First-principles data

1. ordered CGe₀.₅Si₂.₅ (Cmm2): r2SCAN meta-GGA density of states within about 0.2 eV of the Fermi level 0.065 states/eV per atom
2. CrInAg₂F₇ (Imma): r2SCAN meta-GGA largest spin moment on one atom 3.560 μB
3. In8Te2Se5S, sheet, -1.5% uniaxial strain in its plane, at right angles to a shortest lattice vector: HSE06@PBE ionization energy 6.24 eV
4. ordered Mo₀.₅W₀.₅S₂, atomically thin sheet, +4.5% uniaxial strain in its plane, at right angles to a shortest lattice vector: DFT (PBE) electron effective mass 0.36 electron masses
5. Li₂GeTeO₆ (R3), -1.5% biaxial strain in the (11-20) plane, other dimensions held: DFT (PBE) mean distance to the nearest neighbour 1.910 Å, shortest distance from Ge to its first shell of neighbours 1.873 Å, longest distance from Ge to its first shell of neighbours 1.965 Å
6. PdAs2 (Pa-3): r2SCAN meta-GGA volume 18.2 Å³ per atom; vs experiment: volume 17.81 Å³/atom (diffraction)
7. Ru5Pt3Ag2 (Cmmm): CHGNet 0.3.0 (machine-learned potential) volume 15.3 Å³ per atom
8. ilmenite-type MgGeO₃: MACE-MPA-0 (machine-learned potential) (remark: without LO-TO splitting) highest zone-center phonon 662 cm⁻¹; vs experiment: highest zone-centre phonon 719 cm⁻¹ (powder, 293 K, Raman spectroscopy)
9. HfAl₂BaO₆ (P2₁/m): DFT (PBEsol) hole mass (harmonic mean over directions) 1.399 m_e
10. GdNa₃Br₆ (R3), -0.75% uniaxial strain along [0001]: DFT (PBE) mean transverse strain 0.245 %
11. MnCo3 (R-3m), -1.5% biaxial strain in the (0001) plane: MEAM (force field) volume 11.0 Å³ per atom
12. PtRb₂S₂ (Immm), +1.5% biaxial strain in the (001) plane: DFT (PBE) energy relative to the unstrained cell 3.281 meV/atom, mean in-plane stress, positive in tension 1.350 GPa
13. ZnCdMgTe₃ (P3m1): WC volume 32.3 Å³ per atom
14. cubic SrSi₂: r2SCAN meta-GGA bulk modulus 63 GPa; vs experiment: bulk modulus 50.3 GPa (SrSi2 type)
15. In₃PAs₂ (Cmc2₁): GFN1-xTB (tight binding) volume 27.5 Å³ per atom
16. Au2Bi2PNCl2 (R3m), at 3 GPa: rVV10 volume 23.4 Å³ per atom
17. ordered Sc₀.₇₅Al₀.₂₅N (R3̄m): DFT (PBE) (remark: doubtful: it includes the strain energy of another functional's geometry) formation energy -1.91 eV per atom
18. Co₆MgP₄ (P6̄m2), -1% uniaxial strain along [0001]: LAK volume 11.4 Å³ per atom; vs experiment: unstrained Co6MgP4 (P-6m2): volume 11.62 Å³/atom (diffraction)
19. FeBiTe₃ (Pm3̄m): DFT (PBE) volume 27.4 Å³ per atom
20. Al₃Co (P4/mmm): PBEsol+SOC density of states within about 0.2 eV of the Fermi level 0.452 states/eV per atom, mean Fermi velocity 5.686 10⁵ m/s
21. TaSiC2 (P63mc): DFT (PBEsol) lattice constant a 3.187 Å, lattice constant c 11.07 Å, density 7.948 g/cm³, mean distance to the nearest neighbour 1.956 Å
22. ordered LiTa₀.₅Nb₀.₅O₃ (R3̄), +1% uniaxial strain along [11-20]: DFT (PBEsol) mean transverse strain -0.215 %
23. AlB3N2P2 (R3m), at 3 GPa: GFN1-xTB (tight binding) (remark: doubtful: the gap is so narrow that the bands may be inverted) hole mass (harmonic mean over directions) 0.309 m_e
24. NbMoCN (P3m1), +3% uniaxial strain along [1-100]: DFT (PBEsol) lattice constant a 2.963 Å, lattice constant c 5.719 Å, density 8.377 g/cm³, mean distance to the nearest neighbour 2.195 Å, shortest distance from Nb to its first shell of neighbours 2.216 Å, longest distance from Nb to its first shell of neighbours 2.259 Å